Cu2ZrSn (space group P6_3/mmc, hexagonal), (11-20) slab; DFT-r2SCAN; r2SCAN energy change on adsorption of CH4 without dissociation: -0.27 eV
ScAu2Ga (space group Fm-3m, cubic), (111) slab; r²SCAN+rVV10; surface energy: 1.36 J/m²
LaPd (space group Pnma, orthorhombic), hydrogen interstitial (H_i); DFT-r2SCAN; H binding energy (one added atom): 0.52 eV; excess volume of the cell with one added H atom over the pristine cell: 3.2 Å^3; net cell magnetic moment change ΔM for one added H atom: 0.00 μ_B
Ga2UO6 (space group P-31m); r²SCAN+rVV10; cell volume per atom: 11.1 A^3/atom
Cs4LiSiO4 (space group P-4, tetragonal); DFT-PBE; cell volume per atom: 46.0 A^3/atom
isolated zirconium in 2-nm-thick HfO2 atop 1.3-nm-thick SiO2; HSE06 trap levels in a multiphonon trap-assisted tunnelling and Tsu-Esaki device model; log10 of the gate leakage J_leak in A cm⁻²: -2.94
HoPd2Si2 (space group I4/mmm, tetragonal); DFT-r2SCAN; cell volume per atom: 16.8 A^3/atom [measured: volume 17.34 Å³/atom (diffraction)]
RbBiRh2O6 (space group R-3, rhombohedral); DFT-r2SCAN; density: 5.65 g/cc; cohesion energy: 4.29 eV atom⁻¹
L10 PtZn (space group P4/mmm, tetragonal), (101) slab; DFT-r2SCAN; vacuum work function: 5.02 eV
RbIF4 (space group I4/mcm, tetragonal); r²SCAN+rVV10; magnetization M: 0.00 Bohr magnetons per atom
LaTiGe (space group I4/mmm, tetragonal), (001) slab; r²SCAN+rVV10; surface energy: 0.67 J/m²
4H-SiC, doped with 10^17.9 cm⁻³ Al, grown at 1200 °C with anion share 1; HSE06 defect energies in mass action; log10 of the free hole concentration p in cm⁻³: 16.98; thermodynamic supersaturation: -0.373 eV
HfZrGe2 (space group Pmn2_1, orthorhombic); DFT-r2SCAN; density: 9.34 g/cc; ΔE vs. competing phases: 0 meV/atom; cohesion energy: 5.75 eV atom⁻¹; electronic DOS g(EF): 0.16 per eV per atom
ErNi2Sn2 (space group P4/nmm, tetragonal); DFT-r2SCAN; cell volume per atom: 18.8 A^3/atom
PtSbP (space group Pbca, orthorhombic); HSE06+D3; magnetization M: 0.00 Bohr magnetons per atom
NaVO2(OH)2 (space group Fdd2, orthorhombic); DFT-r2SCAN; density: 2.64 g/cc; ΔE vs. competing phases: 40 meV/atom; cohesion energy: 4.64 eV atom⁻¹
RbBaH3 (space group R-3, rhombohedral); an estimate of Eu²⁺'s light (r²SCAN+U ΔSCF and a learned potential's force constants, scaled to measurement); estimated Eem(Eu²⁺, 5d → 4f): 1.53 eV
ZnTe:P ([P] = 10^17.8 cm⁻³, growth temperature 900 °C, anion share 0.35); HSE (33% exchange) defect energies with mass action (remark: in holes, at the solubility limit); log10 doping limit (cm⁻³): 19.28
CaSn3 (space group Pm-3m, cubic), (221) slab; r²SCAN+rVV10; surface energy: 0.69 J/m²
Sc2RhGa (space group Fm-3m, cubic); DFT-r2SCAN; magnetization M: 0.00 Bohr magnetons per atom
Na3ZnGaO4 (space group Pc, monoclinic); DFT-r2SCAN; E_form: -1.66 eV atom⁻¹
SrAc3 (space group Pm-3m, cubic); DFT-PBE; magnetization M: 0.00 Bohr magnetons per atom
Pr5Fe2B6 (space group R-3m); DFT-r2SCAN; cell volume per atom: 16.8 A^3/atom
In4As3P at −2% strain; DFT-PBEsol; ΔEf relative to the binaries: 4.3 meV/atom